Simulation summary

We ran PBEsol on Co (space group Fm-3m) and found that its K0 is 237 GPa. Experimentally, it has a bulk modulus of 187 GPa (fcc).

We ran RPBE on rock salt niobium carbide (at 1.5 GPa) and found that its volume per atom is 11 A^3/atom. In experiments on NbC (Fm-3m) at ambient pressure, the volume is 11.16 Å³/atom (diffraction).

We ran PBE on rhombohedral aluminum carbide (space group R3̄m, no. 166) (-3% biaxial strain in the (0001) plane) and found that its calculated band-gap energy is 1.2 eV. Experimentally, unstrained Al4C3 (R-3m) has a band gap of 3.0 eV (approximate value).

We ran PBE+D3(BJ) on WMoTe₄ (space group P2₁/m, no. 11) (+4.5% shear strain between [010] and [001]) and found that its density of states within about 0.4 eV of the Fermi energy is 0.339 states/eV per atom, its E_strain is 6.456 meV/atom and its tangential stress is 1.836 GPa.

We ran MACE-MPA-0 (machine-learned potential) on Pb₂ZrRuO₆ (space group I4/m, no. 87) (remark: without LO-TO splitting) and found that its highest optical phonon frequency at Γ is 713 cm-1.

We ran PBEsol on a 2D slab of HfTiSiGeTe₈ (remark: doubtful) and found that its CBM depth below vacuum is 4.0 eV.

We ran r²SCAN on Ga₃ScO₆ (space group R32, no. 155) and found that its volume per atom is 10 A^3/atom.

When Ta₂NbAl₉ (space group Fmmm, no. 69) (+1.6% uniaxial strain along [001]) is calculated with PBE, the density of states within about 0.4 eV of the Fermi energy is 0.185 states/eV per atom, the E_strain is 3.495 meV/atom and the longitudinal stress in uniaxial tension (+) or compression (−) is 4.372 GPa.